Simulation summary

Formula & Space group & Case & expt. & Theory & Result \\
\hline
ordered In₀.₅Al₀.₅Se₀.₅Te₀.₅ & P3m1, No. 156 & (0001)-plane biaxial strain: +1.6% & - & GLLB-SC & reciprocal of the direction-averaged inverse hole effective mass 0.360 m0 \\
cuprite Cu₂O & - & +2.4% (110) biaxial strain, out-of-plane dimension fixed & unstrained Cu2O (cuprite, Pn-3m): hole mass 0.58 m_e & r2SCAN & reciprocal of the direction-averaged inverse hole effective mass 0.504 m0; energy difference ΔE with respect to the unstrained lattice 10.87 meV/atom; avg. in-plane stress (+ = tension) 5.536 GPa \\